We ran r2SCANh on L12 scandium trialuminide and found that its bulk modulus is 96 GPa. Measurements on ScAl3 (Pm-3m) find a bulk modulus of 91.5 GPa (L12 ordered cubic, 298 K).